Experiment gives PbBr2 (Pnma) a formation enthalpy of -278.7 kJ/mol (standard enthalpy quoted from a thermochemical table). r2SCAN+rVV10 predicts that plumbous bromide (PbBr2) [P-3m1] has an enthalpy of formation of -1.0 eV per atom.
r²SCAN predicts that NiBiBa2O6 [Fm-3m] has an enthalpy of formation of -1.9 eV per atom.
r2SCAN+rVV10 predicts that CaPo [F-43m] has an enthalpy of formation of -1.3 eV per atom.
r²SCAN predicts that ULaS2 [R-3m] has an enthalpy of formation of -2.1 eV per atom.
GGA-PBEsol predicts that Ru3Ni3ScP4 [Amm2] has an enthalpy of formation of -0.8 eV per atom.
r²SCAN predicts that YSCl [R-3m] has an enthalpy of formation of -2.4 eV per atom.
r²SCAN predicts that RbBaH3 [P4/nmm] has an enthalpy of formation of -0.5 eV per atom.
r²SCAN gives aluminum fluoride oxide (AlOF) [Fddd] an enthalpy of formation of -3.4 eV per atom.
r²SCAN predicts that Pd2Lu2Sm [R-3] has an enthalpy of formation of -0.7 eV per atom.
LDA predicts that Ta2CuPS2 [P6_3mc] has an enthalpy of formation of -0.9 eV per atom.
r2SCAN+rVV10 predicts that PdNiO4 [P2/c] has an enthalpy of formation of -0.7 eV per atom.
r²SCAN predicts that AlRu2Gd2 [C2/c] has an enthalpy of formation of -0.4 eV per atom.